Calculated properties

With r²SCAN, we obtain for D022 TiAl₃ a crystallographic density D_x of 3.417 g cm⁻³, a mean nearest-neighbour (NN) spacing of 2.706 Å, a unit-cell edge length a of 3.826 Å, a c-axis lattice parameter of 8.552 Å and a mean Ti-site bond distance (CN = 12) of 2.814 Å. Experiment gives it a density of 3.369 g/cm³ (D0_22) and a = 3.844, c = 8.596 Å (D0_22).

With HSE, we obtain for Lu3NbO7 (space group Cmcm) (on the lattice of La3NbO7) a theoretical bandgap energy of 4.20 eV. As measured, unstrained Lu3NbO7 (alloy, Fm-3m) has a band gap of 3.8 eV (absorption edge in optical transmission).

With HSE, we obtain for Ba₃TiSe₅ (space group I4/mcm, no. 140) a theoretical bandgap energy of 1.79 eV.

With HSE, we obtain for BaBeSbH (space group P3m1) a theoretical smallest direct gap of 2.684 eV.

With r²SCAN, we obtain for Cu₂GeS₃ (space group Imm2, no. 44) (-1.5% uniaxial strain along [010]) a unit-cell edge length a of 3.750 Å, a lattice parameter b of 10.94 Å, a c-axis lattice parameter of 5.321 Å, a crystallographic density D_x of 4.503 g cm⁻³, a mean nearest-neighbour (NN) spacing of 2.242 Å and a distance from copper to the closest atom in its first coordination shell of 2.269 Å. As measured, unstrained Cu2GeS3 (cubic, F-43m) has a density of 4.45 g/cm³ (experimental, not X-ray).

With DFT-LDA, we obtain for CsK₂Br₃ (space group P3̄m1, no. 164) an effective mass of electrons of 0.36 m_0.

With HSE, we obtain for LaGeTaO₆ (space group P3̄1c, no. 163) a theoretical smallest direct gap of 5.335 eV.

Calculations on LuCoSi (space group P4/nmm, no. 129) with HISS yield a cell volume per atom of 16.3 Å^3/atom.